In the lab, AuTeI (P21/c) shows a = 7.313, b = 7.624, c = 7.255 Å (crystal structure determination, on the paper's own axes). With DFT (PBE), we obtain for AuTeI (P2₁/c) a unit-cell parameter a of 8.025 Å, a cell parameter along the b axis of 7.885 Å, a lattice constant c of 7.416 Å and a crystallographic angle β of 106.10 °.
Calculations on Nb4AlC3 (P63/mmc) with optB86b-vdW yield a ΔH_f of -0.64 eV atom⁻¹.
In experiments on Ni2MnGa (Fm-3m), the ordered moment is 0.24 μB (L2_1, for Ni, extrapolated to 0 K, polarised neutron scattering) and the ordered moment is 2.74 μB (L2_1, for Mn, extrapolated to 0 K, polarised neutron scattering). With optB86b-vdW, we obtain for austenitic Ni₂MnGa a Ni spin moment of 0.37 μ_B and a Mn spin moment of 3.27 μ_B.
Experimentally, Co2B (I4/mcm) has a saturation moment per atom of 0.507 μB (printed per 3d atom). With HSE06+D3, we obtain for Co2B (I4/mcm) a total magnetic moment per atom of 0.05 μB per atom.
Measurements on AgGaS2 (I-42d) find a highest zone-centre phonon of 368.3 cm⁻¹ (E(TO) mode). With PBE0, we obtain for tetragonal AgGaS₂ (remark: without LO-TO splitting) a highest optical phonon frequency at Γ of 364 cm-1.
Experimentally, B6O (R-3m) has a shear modulus of 206 GPa (polycrystal) and a Young's modulus of 459 GPa (ceramic, 298 K, with <1% B2O3, extrapolated to zero porosity). With optB86b-vdW, we obtain for B₆O (R-3m) an isotropic shear modulus of 205 GPa, a polycrystalline Young's modulus E of 473 GPa, a Poisson's ratio (polycrystalline average) of 0.154, an elastic modulus C11 of 581 GPa, an elastic modulus C12 of 124 GPa and an elastic modulus C13 of 51.7 GPa.
In experiments on MnNiSb (F-43m), a = 5.93 Å (half-Heusler). With r2SCAN meta-GGA, we obtain for half-Heusler MnNiSb (F-43m) a unit-cell parameter a of 5.893 Å.
Measurements on Pb5S2I6 (C2/m) find a = 14.338, b = 4.437, c = 14.552 Å (single crystal, single-crystal X-ray diffraction, on the paper's own axes). Calculations on Pb₅S₂I₆ (C2/m) with rVV10 yield a unit-cell parameter a of 14.543 Å, a cell parameter along the b axis of 4.498 Å, a lattice constant c of 14.831 Å and a crystallographic angle β of 97.85 °.
Experiment gives CdFe2O4 (Fd-3m) a formation enthalpy of -1065 kJ/mol, or -1.5769 eV/atom (298 K). With BLYP, we obtain for spinel CdFe₂O₄ (Fd-3m) a ΔH_f of -1.24 eV atom⁻¹.
Calculations on B19 TiPd (Pmma) with PBE+D3 yield a ΔH_f of -0.56 eV atom⁻¹.
Calculations on LaNiO2 (P4/mmm) with optB88-vdW yield an isotropic shear modulus of 66.5 GPa, a polycrystalline Young's modulus E of 174 GPa, a Poisson's ratio (polycrystalline average) of 0.309, an elastic modulus C11 of 294 GPa, an elastic modulus C12 of 126 GPa and an elastic modulus C13 of 73.5 GPa.
Calculations on Heusler Rh₂MnSn (Fm-3m) with SCAN yield a ΔH_f of -0.57 eV atom⁻¹.
When K4Nb2S11 (Pca21) is measured, the volume is 25.87 Å³/atom (293 K, diffraction). Calculations on K₄Nb₂S₁₁ (Pca2₁) with r²SCAN+rVV10 yield a volume per atom of 25.5 Å³ per atom.
In experiments on OsB2 (Pmmn), the Young's modulus is 410 GPa. With optB86b-vdW, we obtain for orthorhombic OsB₂ (Pmmn) an isotropic shear modulus of 167 GPa, a polycrystalline Young's modulus E of 425 GPa, a Poisson's ratio (polycrystalline average) of 0.275, an elastic modulus C11 of 544 GPa, an elastic modulus C12 of 179 GPa and an elastic modulus C13 of 127 GPa.
Experiment gives CsSmGeSe4 (P212121) a volume of 31.04 Å³/atom (298 K, diffraction). With r²SCAN+D4, we obtain for CsSmGeSe₄ (P2₁2₁2₁) a volume per atom of 31.5 Å³ per atom.
Calculations on KAsSe₂ (Cc) (after r2SCAN+rVV10 structural relaxation) with HISS yield a computed smallest valence-to-conduction band separation at the same k-point of 2.65 eV.
Measurements on CsSmCdSe3 (Cmcm) find a = 4.3, b = 15.779, c = 11.201 Å (153 K, diffraction, on the paper's own axes). With r²SCAN0, we obtain for CsSmCdSe3 (Cmcm) a unit-cell parameter a of 4.331 Å, a cell parameter along the b axis of 16.084 Å and a lattice constant c of 11.307 Å.
Measurements on NiSO4 (Cmcm) find a volume of 10.68 Å³/atom (diffraction). Calculations on NiSO₄ (Cmcm) with HSE06+D3 (remark: D3 may have made this false) yield a volume per atom of 10.5 Å³ per atom.
With HSE06+D3, we obtain for Na3Li(SO4)2·6H2O (R3c) a computed smallest valence-to-conduction band separation at the same k-point of 7.26 eV.
With r²SCAN+D4, we obtain for Cr2O3 (R-3c) (remark: the highest polar mode's) a transverse optical phonon frequency at the Γ point of 624 cm-1.
Calculations on Li₂GeO₃ (Cmc2₁) with revPBE yield a high-frequency dielectric constant of 2.98.
Calculations on rhombohedral AgTaO₃ (R3c) with HSEsol yield a ΔH_f of -2.14 eV atom⁻¹.
With optB86b-vdW, we obtain for Cr₃B₄ (Immm) a total magnetic moment per atom of 0.00 μB per atom.
Experiment gives K3B6O10Cl (R3m) a volume of 12.99 Å³/atom (296 K, diffraction). Calculations on K₃B₆O₁₀Cl (R3m) with r²SCANh yield a volume per atom of 12.9 Å³ per atom.
In the lab, LiB3O5 (Pna21) shows a volume of 8.91 Å³/atom (273 K, diffraction). With PBE+D3, we obtain for LBO (LiB₃O₅) a volume per atom of 9.0 Å³ per atom.
With vdW-DF3-opt2, we obtain for zero-dimensional perovskite Cs₄PbBr₆ a ΔH_f of -1.63 eV atom⁻¹.
With HSE06+D3, we obtain for Ba₂GaSe₄ (P2₁/c) a ΔH_f of -1.69 eV atom⁻¹.
Calculations on KLuW₂O₈ (C2/c) with optB86b-vdW (remark: without LO-TO splitting) yield a highest optical phonon frequency at Γ of 915 cm-1.
Experiment gives GaSb (F-43m) a band gap of 0.81 eV (zincblende, 4 K). Calculations on GaSb (after r2SCAN+rVV10 structural relaxation) with CAM-B3LYP yield a computed band gap of 2.85 eV.
When CsSnI3 (Pnma) is measured, a = 10.35, b = 4.763, c = 17.684 Å (300 K, X-ray diffraction, on the paper's own axes). Calculations on CsSnI₃ (Pnma) with DFT (PBE) (remark: it relaxed far from the starting structure) yield a cell parameter along the b axis of 12.516 Å and a lattice constant c of 8.682 Å.
With OFR2, we obtain for orthorhombic Mo₂C a volume per atom of 12.3 Å³ per atom.
In experiments on Cd12Ge17B8O58 (phase not stated), the band gap is 4.27 eV (powder). Calculations on Cd12Ge17B8O58 (P-4) with PBE0 yield a computed band gap of 4.59 eV.